Computed values

formula & symmetry & theory & volume [Å³/atom] & experiment \\
\hline
Li$_{2}$AgAl & F$\bar{4}$3m & DFT-r2SCAN & 15.4 & volume = 16.00 Å³/atom (diffraction) \\
double perovskite strontium nickel tungstate & I4/m & r²SCAN+U & 12.3 & volume = 12.22 Å³/atom (diffraction) \\